DFT results

Formula, Symmetry, Case, Functional, Remark, Result, measured
LaAu2InO4, P-3, -, r²SCAN, -, volume 16.1 Å³/atom, -
LiInSe2, Pna21, "light: 450, lifetime: 1, gap: HSE06, bands: semilocal", AMSET (on r2SCAN's bands), -, mobility of electrons in the cell 110.0 cm²/(V s); mobility of holes in the cell 12.8 cm²/(V s), -
La5RuTl2, Pbam, -, r²SCAN, -, formation energy -0.46 eV/atom, -
Co8Si, I4/mmm, (100) surface, r²SCAN, -, surface energy 2.41 J/m2, -
Al3O4(OH), C2, -, r²SCAN, -, volume 7.8 Å³/atom, -
Zr2CrMn2Pd13, P-62m, -, r²SCAN, the magnetic order is undecided, largest atomic moment 4.01 μB; magnetisation 0.18 T; size of the spin polarisation at Fermi level 13 %; lead of parallel spins over the best other order -347 meV per magnetic atom, -
MgNiBO4, Pnma, -, HSE06, -, formation energy -2.17 eV/atom, -
AgMoPO4F2, P-1, -, r2SCAN+rVV10, the magnetic order is undecided, magnetic moment 0.07 μB/atom, -
InHf3N5, P6_3/mmc, -, r²SCAN, -, magnetic moment 0.00 μB/atom, -
Mo3GaC2, P6_3/mmc, non-spin-polarized, r²SCAN, -, volume 12.1 Å³/atom, -
BeMn3O4, I-42m, -, HSE06, -, computed band gap 2.43 eV, -
ErNi2Al5, Immm, -, r²SCAN, -, density 5.48 g/cm³; energy above competing phases 25 meV/atom; states at Fermi level 0.27 per eV per atom, -
Ti3MoMn6Al2(10-10), P3m1, -, r²SCAN, -, surface energy 2.14 J/m2, -
MgRh3Sb4, P-3m1, no spin, r2SCAN+rVV10, -, volume 20.3 Å³/atom, -
Cs4SiTe4, P-43m, -, r²SCAN, -, volume 48.3 Å³/atom, "Cs4SiTe4 (P-43n): volume 47.64 Å³/atom (293 K, diffraction)"
FeBSe3, P-1, -, r2SCAN+rVV10, -, largest atomic moment 3.09 μB; magnetisation 0.00 T; lead of parallel spins over the best other order -262 meV per magnetic atom, -